First-principles data

Measurements on IrGe (Pnma) find a volume of 15.37 Å³/atom (diffraction). PBEsol predicts that IrGe (P6$_3$/mmc) has a volume of 16 A^3/atom.

MACE-MPA-0 (machine-learned potential) predicts that MnGa (P2$_1$3) (under 10 GPa) has a volume of 13 A^3/atom.

PET-OMAD-S (machine-learned potential) predicts that Mg$_2$Cd$_2$STe$_3$ (Cm) (under 0.5 GPa) has a volume of 31 A^3/atom.

r2SCAN gives Mg2Si2PSbAs2 (C2) (-1.5% biaxial strain in the (001) plane) a volume of 24 A^3/atom.

LDA gives VN$_2$F$_4$ (P$\bar{1}$) a volume of 13 A^3/atom.

HSE06 gives Ga$_5$P$_2$AsBi$_2$ (C2) a volume of 25 A^3/atom.

r2SCAN predicts that Y$_3$Ni$_2$Au (P4/mmm) has a volume of 20 A^3/atom.

r2SCAN gives Cu$_3$AlS$_4$ (I$\bar{4}$2m) a volume of 18 A^3/atom.

r2SCAN+D3(BJ) predicts that yttrium orthoscandate (YScO$_3$) (P6$_3$/mmc) has a volume of 13 A^3/atom.

PBEsol gives NaIrTe$_2$ (R3m) a volume of 26 A^3/atom.

As measured, Cu2CdSiS4 (Pmn21) has a volume of 19.24 Å³/atom (diffraction). r2SCAN predicts that Cu$_2$CdSiS$_4$ (I$\bar{4}$2m) has a volume of 19 A^3/atom.

PBEsol predicts that SrIn$_5$Pd$_2$ (Immm) has a volume of 23 A^3/atom.

PBEsol gives Ga$_2$NP (Pmn2$_1$) a volume of 15 A^3/atom.

PBEsol gives GaAl3N4 (Pmn21) a volume of 11 A^3/atom.

HSE06 predicts that La$_2$OTe$_2$ (Ibam) has a volume of 28 A^3/atom.

r2SCAN+rVV10 predicts that Sn3PbTe4 (Pm-3m) has a volume of 32 A^3/atom.

In experiments on GaTe (C2/m), the volume is 29.94 Å³/atom (diffraction). PBEsol predicts that rock-salt GaTe (Fm-3m) has a volume of 24 A^3/atom.

r2SCAN predicts that ordered Ta$_{0.5}$Nb$_{0.5}$Mo$_4$ (Cmmm) has a volume of 16 A^3/atom.

HSE06 gives Si4GeC3 (P-43m) a volume of 13 A^3/atom.

PBEsol gives CrRh2Pt (C2/m) a volume of 13 A^3/atom.

r2SCAN predicts that CsLaIn$_2$I$_6$ (R3) (+0.8% equibiaxial strain in (0001)) has a volume of 52 A^3/atom.

rev-vdW-DF2 predicts that AgCuIn$_2$Te$_4$ (I$\bar{4}$2m) has a volume of 33 A^3/atom.

Experimentally, CaSnO3 (R-3) has a volume of 13.29 Å³/atom (diffraction). PET-OMAD-S (machine-learned potential) gives CaSnO3 (R-3) a volume of 13 A^3/atom.

PET-OMAD-S (machine-learned potential) predicts that Ga$_2$Al$_2$N$_3$As (Cmm2) has a volume of 13 A^3/atom.